delafossite silver indium oxide
functional: r2SCANh
lattice constant a: 3.276 Å
lattice constant c: 18.904 Å
experimental value: a = 3.276, c = 18.875 Å (3-layer polytype, powder X-ray diffraction)

orthorhombic Ni2Si (dinickel silicide) [Pnma, #62]
functional: r2SCAN+rVV10
lattice constant a: 4.912 Å
lattice constant b: 3.692 Å
lattice constant c: 6.993 Å
experimental value: a = 4.992, b = 3.741, c = 7.061 Å (on the paper's own axes)

A15 trichromium silicide
functional: DFT-PBEsol
lattice constant a: 4.467 Å
experimental value: a = 4.56 Å

α-manganese(II) sulfide [Fm-3m, #225]
functional: HSE06+D3
remark: D3 may have made this false
lattice constant a: 5.114 Å
experimental value: a = 5.223 Å (rock salt)

triclinic Ce6Si4S17 [P-1, #2]
functional: r2SCAN+D4
lattice constant a: 8.960 Å
lattice constant b: 9.995 Å
lattice constant c: 14.311 Å
cell angle α: 82.17 degrees
cell angle β: 86.99 degrees
cell angle γ: 89.40 degrees

colquiriite lithium calcium aluminum fluoride
functional: BEEF-vdW
lattice constant a: 5.114 Å
lattice constant c: 9.781 Å
experimental value: a = 4.996, c = 9.636 Å (diffraction)

Na2In2SiS6 [Cc]
functional: r2SCAN+D3
lattice constant a: 12.014 Å
lattice constant b: 7.736 Å
lattice constant c: 12.205 Å
cell angle β: 108.67 degrees

C15 ErPt2
functional: AM05
lattice constant a: 7.542 Å
experimental value: a = 7.575 Å (diffraction)

defect chalcopyrite zinc thiogallate
functional: DFT-PBE
lattice constant a: 5.369 Å
lattice constant c: 10.511 Å
experimental value: a = 5.274, c = 10.44 Å (defect chalcopyrite, 298 K, structure assignment uncertain)

β-manganese monoboride
functional: DFT (LDA)
lattice constant a: 5.293 Å
lattice constant b: 2.935 Å
lattice constant c: 4.017 Å
experimental value: a = 5.539, b = 2.962, c = 4.127 Å (single crystal, 295 K, single-crystal X-ray diffraction, on the paper's own axes)

tetragonal SrCu2O2 [I4_1/amd, #141]
functional: DFT (LDA)
lattice constant a: 5.328 Å
lattice constant c: 9.653 Å
experimental value: a = 5.469, c = 9.826 Å (powder)

hcp Ho [P63/mmc]
functional: HSEsol
lattice constant a: 3.554 Å
lattice constant c: 5.671 Å
experimental value: a = 3.577, c = 5.616 Å (hcp)

bromargyrite (silver bromide)
functional: revPBE
lattice constant a: 5.948 Å
experimental value: a = 5.77 Å (sodium chloride structure, 298 K)

B20 RuGe [P213]
functional: DFT-PBE
lattice constant a: 4.892 Å
experimental value: a = 4.846 Å (FeSi type, x-ray diffraction)

monoclinic AsSeI [P2_1/c, #14]
functional: DFT (r2SCAN)
lattice constant a: 9.271 Å
lattice constant b: 4.268 Å
lattice constant c: 13.408 Å
cell angle β: 132.06 degrees

tetragonal K2Ce(PO4)2 [I4_1/amd, #141]
functional: DFT (r2SCAN)
lattice constant a: 6.860 Å
lattice constant c: 17.726 Å
experimental value: a = 7.032, c = 16.68 Å (diffraction)